ordered In0.5Ga0.5N (P-3m1, no. 164) by HISS => theoretical smallest direct gap 2.546 eV, harmonic average of the effective mass of holes over crystal directions 0.584 m_e [expt.: In0.5Ga0.5N (alloy, wurtzite, P63mc): band gap = 1.75 eV (film, 295 K, optical absorption)]
Gd2S3-type yttria, at p = 2.5 GPa by HSE06 hybrid DFT => theoretical electronic band gap 4.29 eV [expt.: Y2O3 (bixbyite, Ia-3) at ambient pressure: band gap = 5.5 eV]
GaAlBP3 (Cm, no. 8), keeping the GaAlBAs3 lattice by r2SCAN meta-GGA => compression modulus 59 GPa
LaGa2 (P6/mmm, no. 191) by PBEsol+SOC => density of states N(E) averaged over approximately EF ± 0.2 eV 0.588 states/eV per atom, Fermi-surface average of vF 4.360 10⁵ m/s